Within r²SCAN, WPd3Pt4 [I4/mmm] is found to have an E_f of -0.17 eV per atom.
Ge₃Te₄ [R3̄m, rhombohedral] was studied in r2SCAN+rVV10, where its volume-specific absorption cross-section σ_abs/V of a small sphere in H₂O (400–700 nm) equals 8.0 μm²/μm³ and its volume-specific absorption cross-section σ_abs/V of a small sphere in H₂O (700–1350 nm) equals 5.3 μm²/μm³.
Y₂Se [P3̄m1, trigonal] was studied in r2SCAN+rVV10, where its DOS(EF) equals 0.56 per eV per atom.
Within r²SCAN, YRu2Ge3 [Cmcm] is found to have a volume-specific absorption cross-section σ_abs/V of a small sphere in H₂O (400–700 nm) of 13 μm²/μm³ and a volume-specific absorption cross-section σ_abs/V of a small sphere in H₂O (700–1350 nm) of 5.9 μm²/μm³.
BaCu₂S₂ [Fddd, orthorhombic] was studied in r²SCAN, where its formation energy relative to the convex hull equals 57 meV/atom, its cohesive energy equals 4.22 eV per atom and its crystallographic density Dx equals 5.45 g/cm^3.
Sc₁₂ZrIn₃ [P4/mmm, tetragonal] was studied in r²SCAN, where its NN Sc–Sc separation equals 3.16 Å, its shortest Sc–In distance equals 3.20 Å and its shortest Sc–Zr distance equals 3.21 Å.
thorium oxide sulfide [P4/nmm, tetragonal] was studied in HSE, where its calculated energy band gap equals 2.05 eV. When it is measured, the band gap is 2.22 eV (single crystal, single-crystal optical absorption).
La₃Cu₂Au₄ [C2/m, monoclinic] was studied in r²SCAN, where its volume-specific absorption cross-section σ_abs/V of a small sphere in H₂O (400–700 nm) equals 30 μm²/μm³ and its volume-specific absorption cross-section σ_abs/V of a small sphere in H₂O (700–1350 nm) equals 3.8 μm²/μm³.
The 119Sn Mössbauer resonance in Ba₂PdAg₃Sn₄ [P4̄m2, tetragonal] was studied in r²SCAN, where its mean IS (vs. CaSnO₃ or SnO₂) equals 2.08 mm/s.
Within r²SCAN, Ti₃Mo [Fm3̄m, cubic] is found to have a volume-specific absorption cross-section σ_abs/V of a small sphere in H₂O (400–700 nm) of 14 μm²/μm³ and a volume-specific absorption cross-section σ_abs/V of a small sphere in H₂O (700–1350 nm) of 5.3 μm²/μm³.
Within r²SCAN, HfRhAu₂ [Pmmn, orthorhombic] is found to have an ε2^inter(3 eV) of 19 and an ε2^inter(5 eV) of 10.
Within r2SCAN+rVV10, Rb3AcBi2S6 [C2/m] is found to have an average Bader charge of Rb of 0.80 e, an average Bader charge of Bi of 1.37 e, an average Bader charge of Ac of 2.06 e and an average Bader charge of S of -1.20 e.